First-principles data

crystal, symmetry, case, expt., method, remark, result
C1 N1 Nb1 Ta1, "P3m1, #156", -, -, PBE, -, calculated energy band gap 0.00 eV
Ru2ZnSn, P4/mmm, -, -, r2SCAN, -, ρ 10.73 g/cm³; mean nearest-neighbor separation 2.671 Å; a 3.139 Å; unit-cell parameter c 6.066 Å; average nearest-neighbor distance around Sn (CN = 8) 2.725 Å
S1 Se1 W1, -, "freestanding sheet, two layers, parallel, S over W", -, PBE+D3(BJ), -, binding energy per unit area between the two layers 0.553 J m⁻²
ordered Cd0.75Zn0.25S0.5Se0.5, "Pm, #6", -, -, PBE, doubtful: it includes the strain energy of another functional's geometry, formation energy per atom -0.61 eV per atom
ordered Si0.375Ge0.375Sn0.25, "Pc, #7", 2 + 2 superlattice, -, MACE-MPA-0 (machine-learned potential), -, mean atomic volume 25.1 A^3/atom
Ni3 S2, "R32, #155", -, "formation enthalpy -200 kJ/mol (298 K, thermochemical tables)", PET-OMat-S (machine-learned potential), -, formation energy per atom -0.36 eV per atom
K1 La1 Sb1, "Imm2, #44", -, -, PBE, -, mean atomic volume 37.0 A^3/atom
Nb1 Sb2, "C2/m, #12", -, -, LDA, doubtful: it includes the strain energy of another functional's geometry, formation energy per atom -0.33 eV per atom